Task: estimate the PBEsol result for an Os_Fe center (next to 4 Hf and 4 Zr) in tetragonal Hf3ZrFe4 (P4/mmm, no. 123) (sublattice concentration 1/16).
Answer: unit-cell parameter a 3.113 angstrom, c-axis length 12.47 angstrom, avg. dopant–NN distance (8 neighbors) 2.730 angstrom and volume change per atom 0.980 %

Task: estimate the PBEsol result for triclinic KAuHgS2 (P-1, no. 2).
Answer: unit-cell parameter a 5.469 angstrom, lattice parameter b 6.705 angstrom and c-axis length 7.309 angstrom

Task: estimate the r2SCAN result for FrZnI3 (Cmc21).
Answer: unit-cell parameter a 8.513 angstrom, lattice parameter b 15.09 angstrom, c-axis length 7.064 angstrom, mass density 4.897 g/cc, mean nearest-neighbour distance 2.889 angstrom and minimum nearest-neighbour distance 2.585 angstrom

When HfNi2Sn (Fm-3m) is measured, a = 6.237 Å (AlCu2Mn type, powder) and the density is 11.35 g/cm³ (AlCu2Mn type, powder, X-ray density).
Q: What does r2SCAN give for full-Heusler HfNi2Sn (Fm-3m, no. 225)?
A: The unit-cell parameter a is 6.228 angstrom, the mass density is 11.40 g/cc, the mean nearest-neighbour distance is 2.697 angstrom and the mean interatomic distance between nickel and its 8 nearest neighbouring atoms is 2.697 angstrom.

In experiments on NdAlH6 (R-3m), a = 6.385, c = 6.174 Å (powder, diffraction refinement).
Task: estimate the PBEsol result for rhombohedral NdAlH6 (R-3m, no. 166).
Answer: unit-cell parameter a 6.258 angstrom, c-axis length 6.067 angstrom, mass density 4.291 g/cc, mean nearest-neighbour distance 1.802 angstrom and mean interatomic distance between neodymium and its 12 nearest neighbouring atoms 2.309 angstrom

Q: What does r2SCAN give for rhombohedral Sr2Pt6BP (R-3m, no. 166)?
A: The unit-cell parameter a is 5.937 angstrom and the c-axis length is 17.60 angstrom.

Task: estimate the HSE06 result for As substituting for Si in MgSiO3 post-perovskite (Cmcm) (1 in 12).
Answer: unit-cell parameter a 2.702 angstrom, lattice parameter b 9.128 angstrom, c-axis length 6.691 angstrom, avg. dopant–NN distance (6 neighbors) 1.952 angstrom and volume change per atom 2.030 %

Q: What does r2SCAN give for a Sb_Si center in orthorhombic Sr3SiO (Imma, no. 74) (sublattice concentration 1/8)?
A: The unit-cell parameter a is 7.125 angstrom, the lattice parameter b is 10.07 angstrom, the c-axis length is 7.163 angstrom, the avg. dopant–NN distance (12 neighbors) is 3.642 angstrom and the volume change per atom is 0.382 %.

Q: What does r2SCAN give for monoclinic Hf3Ge3N8 (C2, no. 5)?
A: The unit-cell parameter a is 9.595 angstrom, the lattice parameter b is 7.525 angstrom and the c-axis length is 6.714 angstrom.

Task: estimate the r2SCAN result for a Ge_Ga center (12-fold site) in hexagonal YCu4Ga6 (P-6m2, no. 187) (sublattice concentration 1/18).
Answer: unit-cell parameter a 7.032 angstrom, c-axis length 3.957 angstrom, avg. dopant–NN distance (12 neighbors) 2.835 angstrom and volume change per atom 0.363 %

Q: What does r2SCAN give for tetragonal Ga5PSb4 (I-4, no. 82)?
A: The unit-cell parameter a is 9.465 angstrom and the c-axis length is 5.992 angstrom.

Task: estimate the r2SCAN result for a Ge_Ga center (next to 12 Ga) in cubic AgGa7 (Fm-3m, no. 225) (sublattice concentration 1/28).
Answer: unit-cell parameter a 8.261 angstrom, avg. dopant–NN distance (12 neighbors) 2.919 angstrom and volume change per atom 0.237 %

Q: What does r2SCAN give for tetragonal La5AgSn2 (I4/mmm, no. 139)?
A: The unit-cell parameter a is 7.280 angstrom and the c-axis length is 9.240 angstrom.

Task: estimate the r2SCAN result for a Fe_Ga center in trigonal V8Ga2C3N3 (P-3m1, no. 164) (Fe doping level: 16.7%) (remark: doubtful).
Answer: unit-cell parameter a 2.923 angstrom, c-axis length 22.36 angstrom, avg. dopant–NN distance (12 neighbors) 2.800 angstrom and volume change per atom 0.820 %

Task: estimate the r2SCAN result for an Au_As center in tetragonal niobium arsenide (I41md, no. 109) (sublattice concentration 1/18).
Answer: unit-cell parameter a 3.464 angstrom, c-axis length 11.83 angstrom, avg. dopant–NN distance (6 neighbors) 2.717 angstrom and volume change per atom 0.836 %

Task: estimate the r2SCAN result for a Re_In center in thortveitite-type indium germanate (C2/m, no. 12) (sublattice concentration 1/6).
Answer: unit-cell parameter a 6.841 angstrom, lattice parameter b 8.723 angstrom, c-axis length 4.922 angstrom, avg. dopant–NN distance (6 neighbors) 2.017 angstrom and volume change per atom 0.108 %